We ran DFT-HSE06 on Ga3AlN3P (R3m) and found that its volume is 13.1 Å³ per atom. When Pb5STe2Se2 (Imm2) (+1.5% [010] uniaxial strain, lateral dimensions fixed) is calculated with LAK, the theoretical direct gap Eg,dir is 0.982 eV. When CdSnBr6 (R-3) (with the lattice vectors of CdOsBr6) is calculated with DFT-r2SCAN, the strong optical absorption onset E_onset at 10 μm⁻¹ is 2.383 eV, the R(589 nm) is 20.31 %, the real part of the complex refractive index at 589 nm is 2.619, the Im(ñ) at 589 nm is 0.220, the real part of the complex refractive index at 193 nm is 2.369 and the Im(ñ) at 193 nm is 1.118. When Hf2Fe2Zn (Immm) is calculated with DFT-r2SCAN, the theoretical bandgap energy is 0.00 eV. When rock-salt GaAs (Fm-3m) (on the lattice of GaP) is calculated with OFR2, the DOS within ~0.2 eV of EF is 0.480 states/eV per atom and the average electron speed at the Fermi level is 9.674 10⁵ m/s. When InSe (C2/m) (-0.5% (100) biaxial strain) is calculated with PET-MAD-S 1.6+D3(BJ) (machine-learned potential) (remark: doubtful: it relaxed to a cell whose proportions differ from the given one's by over 8%), the strain energy per atom is 0.289 meV/atom and the mean in-plane stress (negative in compression) is -0.310 GPa. We ran DFT-PBEsol on Au4In3Sb3 (P3m1) (-2% biaxial strain in the (0001) plane) and found that its theoretical bandgap energy is 0.00 eV. We ran DFT-r2SCAN on CdSc4Sb4Se (R3m) and found that its theoretical direct gap Eg,dir is 1.473 eV. We ran DFT-r2SCAN on Sc2SbO2 (I4/mmm) and found that its calculated density is 4.863 g/cm3, its mean nearest-neighbor separation is 2.331 Å, its a is 3.634 Å, its unit-cell edge length c is 12.60 Å and its mean Sc-site bond distance (CN = 4) is 2.077 Å. We ran DFT-r2SCAN on NbFe6Ge4Si2 (P6/mmm) (remark: doubtful: this method may have relaxed the cell to another structure than the given one) and found that its DOS within ~0.4 eV of EF is 0.555 states/eV per atom and its largest on-site spin moment is 2.359 μ_B. We ran PET-OMAD-S (machine-learned potential) on V2MoSe8 (Cmm2) (remark: without LO-TO splitting) and found that its highest Γ-point phonon frequency is 455 cm⁻¹. When N (Immm) (at 1.5 GPa) is calculated with DFT (LDA) (remark: doubtful: it relaxed to a cell whose proportions differ from the given one's by over 8%), the hole conductivity effective mass (directional harmonic mean) is 3.446 m₀. We ran DFT-HSE06 on SnSe2 (P-3m1) (on the lattice of SnS2) and found that its theoretical direct gap Eg,dir is 1.921 eV. Measurements on unstrained SnSe2 (P-3m1) find a smallest direct gap of 1.62 eV (optical measurement). When HgZn4S2Te3 (R3m) (+1% biaxial strain in the (0001) plane) is calculated with DFT-r2SCAN, the strain perpendicular to the (0001) plane is -0.637 %. When TiRhCu2 (I4/mmm) is calculated with DFT-r2SCAN, the DOS within ~0.2 eV of EF is 0.401 states/eV per atom and the average electron speed at the Fermi level is 3.952 10⁵ m/s. When Y3NiZn2Al3 (P-62m) (under uniaxial strain of +2% in the [0001] direction) is calculated with DFT-r2SCAN, the mean strain normal to the load axis is -0.882 %. We ran DFT-r2SCAN on TiNi4Al3 (I4/mmm) (with the lattice vectors of TiNi4In3) and found that its theoretical bandgap energy is 0.00 eV. We ran DFT-r2SCAN on Ca2FeRu3Si2P2 (Ima2) and found that its DOS within ~0.4 eV of EF is 0.489 states/eV per atom and its energy relative to the ordered C2 structure is -3.973 meV/atom. We ran DFT-PBEsol on BaEuCu2Se2F2 (P4mm) (-2% (001) biaxial strain) and found that its a is 3.983 Å, its unit-cell edge length c is 9.053 Å, its calculated density is 7.082 g/cm3, its mean nearest-neighbor separation is 2.486 Å, its shortest F–neighbor distance in the first coordination shell is 2.454 Å and its first-shell F bond distance (max.) is 2.816 Å. When NiTl2F6 (P-3m1) is calculated with DFT-HSE06, the theoretical direct gap Eg,dir is 2.010 eV. We ran PET-OMat-S (machine-learned potential) on TaRu3 (Pm-3m) (on the lattice of VRu3) and found that its polycrystalline longitudinal elastic wave velocity vl is 6.231 km s⁻¹, its vt (polycrystal) is 3.193 km s⁻¹ and its θD from the mean sound velocity is 444.9 K. We ran DFT-PBEsol on Ta4AuC2As (P-6m2) (+1.6% biaxial strain in the (0001) plane) and found that its DOS within ~0.2 eV of EF is 0.322 states/eV per atom, its strain energy per atom is 7.367 meV/atom and its mean in-plane stress (negative in compression) is 5.425 GPa. When SrRh6Sn3P (P-6m2) is calculated with DFT-r2SCAN, the volume is 17.4 Å³ per atom. When Sr2Zn3Ga4Pb (P-4m2) (under uniaxial strain of -0.8% in the [110] direction) is calculated with WC, the DOS within ~0.2 eV of EF is 0.334 states/eV per atom.